DFT results

At the HSEsol level, Cd₅MgS₃Se₃ (space group Pm) shows a theoretical minimum direct band gap of 1.930 eV.

At the HSE06@PBE level, hexagonal boron nitride (at p = 4 GPa) shows a theoretical minimum direct band gap of 4.448 eV. Measurements on BN (hexagonal (h-BN), P63/mmc) find a smallest direct gap of 6.45 eV (film, doped, 300 K, photocurrent excitation spectroscopy).

At the DFT-PBEsol level, ordered Sn₀.₅Si₀.₅O₂ (space group Pc) (+2% (001) biaxial strain, out-of-plane dimension fixed) shows a theoretical minimum direct band gap of 2.553 eV.

At the GW (G0W0@PBEsol) level, NbTaLi₂O₆ (space group Amm2) ((100) plane strained biaxially by +4.5%) shows a theoretical minimum direct band gap of 5.872 eV.